Calculated properties

According to r2SCAN+rVV10, GaInZnO₄ (R3m) has a volume of 12 Å³ per atom.

According to r2SCAN+rVV10, Sn₂GaTlSe₆ (P1) has a volume of 29 Å³ per atom.

According to r2SCAN meta-GGA, ThOS (R3̄m) has a volume of 23 Å³ per atom. In the lab, ThOS (P4/nmm) shows a volume of 17.62 Å³/atom (100 K, diffraction).

According to r2SCAN meta-GGA, Ti₂PbBaO₆ (Amm2) has a volume of 13 Å³ per atom.

At the r2SCAN meta-GGA level, Ba3Te2O9 (P63/mmc) shows a volume of 15 Å³ per atom. As measured, it has a volume of 15.19 Å³/atom (diffraction).

At the r2SCAN meta-GGA level, ZnAgF₃ (R3̄c) shows a volume of 12 Å³ per atom. Experiment gives ZnAgF3 (Pm-3m) a volume of 11.77 Å³/atom (diffraction).

At the HSE06 hybrid DFT level, ZnHfAs₂ (P3m1) shows a volume of 22 Å³ per atom.

At the r2SCAN meta-GGA level, Zn₂Pd₂Sr (I4/mmm) shows a volume of 20 Å³ per atom.

At the r2SCAN meta-GGA level, PbInSrH (P3m1) shows a volume of 26 Å³ per atom.

According to r2SCAN+rVV10, Ag2ZnSnS4 (I-4) has a volume of 23 Å³ per atom.

At the r2SCAN meta-GGA level, Li₂K₂SiSe₄ (Ibam) shows a volume of 26 Å³ per atom.

According to r2SCAN meta-GGA, Al₂RuMg (P4/mmm) has a volume of 15 Å³ per atom.

According to optB86b-vdW, defect chalcopyrite In₂ZnSe₄ has a volume of 27 Å³ per atom. In experiments on In2ZnSe4 (I-4), the volume is 26.60 Å³/atom (diffraction).

At the r2SCAN+D4 level, gamma-GeSe shows a volume of 24 Å³ per atom. Measurements on GeSe (Pnma) find a volume of 22.57 Å³/atom (diffraction).

At the DFT (PBEsol) level, CaMgPd2H6 (Fm-3m) shows a volume of 9 Å³ per atom.

According to DFT (PBEsol), Sc₂ZnTe₅ (P3m1) has a volume of 29 Å³ per atom.

According to r2SCAN+rVV10, Cu₂BaKP₂ (P3̄m1) has a volume of 23 Å³ per atom.

At the r2SCAN meta-GGA level, Fe₂MnB₄ (Immm) shows a volume of 8 Å³ per atom.

At the r2SCAN+rVV10 level, Tl₂SeI₂Br₄ (I4/m) shows a volume of 33 Å³ per atom.

At the DFT (PBE) level, BaZn2 (Imma) shows a volume of 27 Å³ per atom.

At the r2SCAN meta-GGA level, VNb₂N₃ (P6̄m2) shows a volume of 10 Å³ per atom.

According to r2SCAN meta-GGA, CuRuLiSi (P4₂/mmc) has a volume of 12 Å³ per atom.

According to r2SCAN meta-GGA, allabogdanite (Fe₂P) has a volume of 11 Å³ per atom. When Fe2P (P-62m) is measured, the volume is 11.46 Å³/atom (295 K, diffraction).

At the r2SCAN meta-GGA level, CdIn2SiP4 (I-42m) shows a volume of 23 Å³ per atom.